First-principles data

We ran DFT-LDA on orthorhombic BN (space group Fmm2, orthorhombic) (+5.4% [001]/[010] shear strain) (remark: without LO-TO splitting) and found that its highest-frequency Γ mode without LO–TO splitting is 1419 1/cm. In experiments on unstrained BN (hexagonal, AA' stacking, P63/mmc), the highest zone-centre phonon is 1366 cm⁻¹ (Raman spectroscopy).
When orthorhombic ordered Ga0.2Al0.8N (space group Imm2, orthorhombic) (uniaxial strain ε = +1% along [100]) is calculated with HSE06+BSE, the refractive index n at 589 nm with electron-hole interaction is 2.238.